formula & symmetry & system & method & remark & volume [Å³/atom] & experimental value \\
\hline
delta-WN & P-6m2 & +2.4% biaxial strain in the (0001) plane & optB88-vdW & - & 10.6 & unstrained WN (P-6m2): volume 10.23 Å³/atom (diffraction) \\
In₃Ga₃N₄As₂ & P3m1 & - & LDA & - & 16.6 & - \\
LiCuCo₂O₄ & C2/m & - & PBEsol & - & 9.7 & - \\
monoclinic HfO₂ & P2₁/c & biaxially strained by +4.5% in the (001) plane & PBEsol & - & 11.9 & unstrained HfO2 (P21/c): volume 11.53 Å³/atom (diffraction) \\
IrSi & F-43m & at 12 GPa & PBEsol & - & 17.4 & IrSi (Pnma) at ambient pressure: volume 13.99 Å³/atom (diffraction) \\
Sc & R-3m & - & LDA & - & 22.5 & Sc (P63/mmc): volume 24.81 Å³/atom (diffraction) \\
CuH & P63mc & - & PBEsol & - & 7.7 & volume 8.36 Å³/atom (diffraction) \\
TiMoSeTe₃ & P3m1 & -3% strain applied along the [11-20] axis & rev-vdW-DF2 & - & 24.8 & - \\
Hf₄TiC₅ & Immm & biaxially strained by -1.6% in the (100) plane & r2SCAN & - & 11.7 & - \\
ZrCo6Ge6 & P6/mmm & +3% biaxial strain in the (0001) plane & r²SCAN+rVV10 & - & 13.4 & unstrained ZrCo6Ge6 (P6/mmm): volume 13.32 Å³/atom (diffraction) \\
PtS₂ & P-3m1 & -0.8% strain applied along the [1-100] axis & PET-MAD-S 1.6+D3(BJ) (machine-learned potential) & doubtful: it relaxed to a cell whose proportions differ from the given one's by over 8% & 18.5 & unstrained PtS2 (P-3m1): volume 18.26 Å³/atom (diffraction) \\
Cu₈O₃S & P-42m & -1% strain applied along the [110] axis & MACE-MPA-0+D3(BJ) (machine-learned potential) & - & 14.0 & - \\